BEEF-vdW gives SrNi2Si2 (I4/mmm) an atomic volume of 16.9 Å^3/atom.
r2SCAN gives Ni4LuGe (F-43m, No. 216) an atomic volume of 13.1 Å^3/atom.
PET-MAD-S 1.6 (machine-learned potential) predicts that Ac3KCs2Te6 (C2/m, No. 12) has a speed of sound (shear waves, polycrystal) of 1.619 km/s and a θ_D from the mean sound velocity of 151.4 K.
r2SCAN gives BeCdZn2Te4 (R3m) a theoretical density of 5.520 g cm⁻³, a ⟨d_NN⟩ of 2.599 Å, a lattice parameter a of 4.312 Å, a c-axis length of 42.74 Å and a Be-site bond length averaged over the 4 nearest neighbours of 2.554 Å.
When ScBiO3 (C2) is measured, the volume is 13.73 Å³/atom (diffraction). PBEsol gives ScBiO3 (R3c, No. 161) an atomic volume of 13.5 Å^3/atom.
PBEsol gives BiTl3Te4 (I4/mmm, No. 139) an elastic constant C33 of 58.29 GPa, an elastic constant C44 of 7.22 GPa, a ν_H of 0.363, a polycrystalline P-wave velocity of 2.560 km/s, a speed of sound (shear waves, polycrystal) of 1.187 km/s and a θ_D from the mean sound velocity of 125.3 K.
PBEsol gives WVAl (P3m1, No. 156) a direction-averaged resistivity scaling figure of merit (ρ_0λ) of 17.10 10⁻¹⁶ Ω m², a ρ_0λ within the basal plane of 14.99 10⁻¹⁶ Ω m², a (ρλ)_c of 23.81 10⁻¹⁶ Ω m², a ν_H of 0.310, a polycrystalline P-wave velocity of 5.715 km/s and a speed of sound (shear waves, polycrystal) of 3.001 km/s.
LDA (VWN) gives ordered MoGe0.5Si1.5 (P4/mmm, No. 123) a DOS near E_F (about ±0.4 eV) of 0.159 states/eV per atom.